* TaNbPd12Zn2 (I4/mmm): HSE06 bulk modulus B_0 181 GPa
* YNiAl3 (Pnma): r2SCAN DOS within ~0.4 eV of E_F 0.419 states/eV per atom
* A15 V3Pd, substitutional Ni impurity at the vanadium site, 1 of 24 replaced: PBEsol DOS within ~0.4 eV of E_F 1.261 states/eV per atom
* Cr2GaN (R3m): PBEsol elastic stiffness coefficient c12 124.4 GPa, elastic stiffness coefficient c13 155.4 GPa, elastic stiffness coefficient c33 364.7 GPa, elastic stiffness coefficient c44 83.44 GPa, Poisson's ratio from the Hill-averaged bulk and shear moduli 0.321, speed of sound (longitudinal, polycrystalline) 6.420 km/s
* orthorhombic perovskite potassium metaniobate: GW (G₀W₀@r2SCAN) theoretical maximum gap around the Fermi energy 3.479 eV, theoretical electronic gap between occupied and empty levels 3.479 eV
* CaMnGe2O7 (C2), V substituting for Ge, 1 in 6: r2SCAN ΔE_sub -3.29 eV
* In6GaN7 (Imm2), neutral In self-interstitial, supercell size: 28 atoms, reference: pure elements: PBEsol ΔE_f 5.45 eV
* CuGe (P63/mmc): r2SCAN formation energy 0.12 eV atom⁻¹
* NbNi4(001) slab (Imma), 18.3 Å thin film: HSE06 (remark: doubtful: it includes the strain energy of another functional's geometry) surface formation energy 2.30 J/m²
* H6SeSBr2 (R3m): rev-vdW-DF2 (remark: doubtful: it relaxed to a cell whose proportions differ from the given one's by over 8%) harmonic mean of the directional hole effective masses 0.776 mₑ, VRH shear modulus G 8.41 GPa, modulus of elasticity (Hill average) 21.53 GPa, elastic stiffness coefficient c11 39.54 GPa, elastic stiffness coefficient c12 13.60 GPa, elastic stiffness coefficient c13 12.57 GPa
* InGaAl2Sb4 (P-42m), Sn substituting for In, 1 in 6: r2SCAN (remark: doubtful) ΔE_sub 0.38 eV
* Sr2NF (strontium nitride fluoride) (Fd-3m), (001) surface, 5.3 Å thin film: r2SCAN+D4 electron affinity χ 1.47 eV
* TiTaAl(10-10) slab (P63/mmc), 15.8 Å thin film: r2SCAN+rVV10 workfunction 4.01 eV
* CsF2, (001) film, about 11 Å thick, with Cl for the outermost F: PBEsol average nearest-neighbor distance 2.414 Å, thickness t measured between outermost atomic centres 11.99 Å
* CaPt2In (P63/mmc): r2SCAN DOS within ~0.2 eV of E_F 0.384 states/eV per atom
* IrRh2NiAl4(10-10) slab (R-3m), 4.8 Å thin film: r2SCAN surface formation energy 2.19 J/m²
* Y2LuScO6(010) slab (P21/c), 8.2 Å thin film: HISS theoretical direct gap E_g,dir 5.517 eV
* MgScGa (Pnma), (001) surface, 12.5 Å film: r2SCAN workfunction 3.98 eV
* Ti6CuGa2(10-10) slab (P-62m), 12.6 Å thin film: HSEsol workfunction 4.09 eV
* Ba3In2Bi4, slab model of the (010) surface, roughly 7 angstroms thick, using the ordered phase's crystallographic axes, outermost indium atoms replaced by gallium: HSE06 ionisation energy 3.50 eV
* Cu2Sb2Se5, neutral vacancy on the Sb sublattice in a sheet, supercell size: 36 atoms, reference: pure elements: r2SCAN+SOC (remark: doubtful: it includes the strain energy of another functional's geometry) ΔE_f 1.09 eV
* L21 TaCo2Al: r2SCAN+rVV10 DOS within ~0.4 eV of E_F 0.208 states/eV per atom, spin polarisation in the vicinity of the Fermi level 97.52 %, largest single-site spin moment (m_max) 1.172 μ_B [experiment: ordered moment = 0.75 μB (for Co)]
* CaHfIr(100) slab (P4/nmm), 6.7 Å thin film: vdW-DF-C09 workfunction 2.90 eV
* GaAl3P2As2 (Amm2): HSE06 theoretical maximum gap around the Fermi energy 1.909 eV, theoretical electronic gap between occupied and empty levels 1.909 eV
* CaLaPdAu(110) slab (F-43m), 7.6 Å thin film: r2SCAN+SOC DOS within ~0.2 eV of E_F 0.698 states/eV per atom
* La4Zr3ScBi2Sb2 (C2): PBEsol (remark: doubtful: the cell and its end members may not have kept one structure) alloy formation enthalpy from the I4mm parent compounds La2Sc2BiSb and La2Zr2BiSb 14.27 meV per atom
* Pd2Ni (Immm): SOGGA magnetic moment 0.49 μ_B/atom
* TiSnTe4 (I-4), substitutional Sb impurity at the Sn site, 1 of 5 replaced: MS2 (remark: doubtful: it includes the strain energy of another functional's geometry) ΔE_sub 0.73 eV
* TaPt2SSe5 (P3m1): mBEEF DOS within ~0.4 eV of E_F 0.228 states/eV per atom
* WNiSi, slab model of the (001) surface, roughly 10 angstroms thick, using the ordered phase's crystallographic axes, outermost tungsten atoms replaced by cobalt: r2SCAN magnetic moment 0.24 μ_B/atom
* RbCuFCl2(100) slab (I4/mcm), 3.6 Å thin film: r2SCAN surface formation energy 0.24 J/m²
* V2MoMn, slab model of the (110) surface, ca. 8 Å thick, outermost manganese exchanged for hafnium: optB86b-vdW DOS within ~0.2 eV of E_F 1.056 states/eV per atom